| Crystal | Symmetry | System | measured | Functional | Remark | Result |
|---|---|---|---|---|---|---|
| C1 N1 Nb1 W1 | P4/mmm | lattice parameters set to TiNbCN values | - | PBEsol | - | mean nearest-neighbor separation 2.163 Å; mean bond length between the W site and its 6 nearest neighbours 2.171 Å |
| Nb1 Se8 Ti3 | P4̄m2 | at a pressure of 1 GPa | - | r2SCAN | - | total magnetic moment per atom 0.08 μ_B/atom |
| Ir3 Rh1 | C2/m | - | - | PBEsol | - | shortest Rh nearest-neighbour distance 2.691 Å; longest Rh bond length in the first coordination shell 2.713 Å |
| titanous fluoride | - | isolated sheet | - | PBEsol | doubtful: two programs disagree under PBEsol | E_vac − EF 4.66 eV |
| B2O3 | R-3c | +2% biaxial strain in the (0001) plane | - | rev-vdW-DF2 | - | energy relative to the unstrained structure 7.524 meV/atom; average in-plane normal stress (+ tensile, − compressive) 6.192 GPa |
| α-quartz silicon(IV) oxide | - | uniaxial strain ε = +1% along [11̄00] | unstrained SiO2 (P3221): highest zone-centre phonon = 1157 cm⁻¹ (1.5 K, infrared reflectivity fit) | CHGNet 0.3.0+D3(BJ) (machine-learned potential) | without LO-TO splitting | highest phonon wavenumber at q = 0 (without LO–TO splitting) 1097 1/cm |
| scandium orthoniobate | P2₁ | - | - | PBEsol | doubtful | directionally averaged hole effective mass (harmonic mean) 3.499 m_0 |
| RuPdNiSi6 | P3m1 | - | - | MACE-MPA-0 (machine-learned potential) | - | average volume per atom 15.0 Å³ per atom |
| Nb1 Si2 Ti1 | Cmmm | - | - | vdW-DF-cx | - | electronic DOS in a window of about ±0.2 eV centered on the Fermi energy 0.506 states/eV per atom |
| Bi1 Sb1 Te4 | Pmn2₁ | - | - | PBE+D3(BJ) | - | average volume per atom 31.4 Å³ per atom |
| CdSnO2 | P4/nmm | at 1.5 GPa | - | r2SCAN+D3(BJ) | - | average volume per atom 15.4 Å³ per atom |
| Hg1 Mg1 Te3 Zn1 | C222 | - | - | PBE | - | directionally averaged hole effective mass (harmonic mean) 0.191 m_0 |
| Cd1 Hg1 Te4 Zn2 | Cm | ε = +3% along [010], all other strain components zero | - | PBE | doubtful: the gap is so narrow that the bands may be inverted | directionally averaged hole effective mass (harmonic mean) 0.068 m_0 |
| Sb1 Se5 Ta1 | Pm | - | - | PBE0 | - | theoretical bandgap energy 0.30 eV |
| ZnTe | F-43m | -1.5% uniaxial strain along [110] | - | r2SCAN | - | energy relative to the unstrained structure 1.427 meV/atom; σ (uniaxial, tension positive) -1.074 GPa |
| Ni2MnIn | Fm-3m | -1.6% biaxial strain in the (001) plane | - | PET-OMat-S (machine-learned potential) | - | energy relative to the unstrained structure -0.381 meV/atom; average in-plane normal stress (+ tensile, − compressive) 0.238 GPa |
| C3 Mo2 N3 Nb4 | P3m1 | - | - | vdW-DF | - | average volume per atom 11.1 Å³ per atom |
| Al2 La1 O6 Y1 | P4/mmm | - | - | SevenNet-0 (machine-learned potential) | - | frequency of the lowest Γ-point optical mode (negative values denote imaginary frequencies) -85.93 1/cm |
| Co4 Mo1 Nb1 | F4̄3m | - | - | PBEsol | - | frequency of the lowest Γ-point optical mode (negative values denote imaginary frequencies) -77.88 1/cm |
| HfZrO4 | I-4m2 | +4.5% shear strain between [110] and [001] | - | r2SCAN+D3(BJ)-ATM | without LO-TO splitting | highest phonon wavenumber at q = 0 (without LO–TO splitting) 640 1/cm |
| zinc tin trioxide | C2/m | - | - | PBE | - | average electron effective mass 0.17 m_0 |
| CdIn | Pm-3m | - | - | LAK | doubtful: it includes the strain energy of another functional's geometry | formation energy 0.07 eV per atom |
| MoSeTe | P-6m2 | -4.5% biaxial strain in the (0001) plane | - | r2SCAN+D3(BJ) | - | theoretical bandgap energy 0.26 eV |
| Al2 Cl1 P1 | Pmn2₁ | - | - | PBE | - | formation energy -0.61 eV per atom |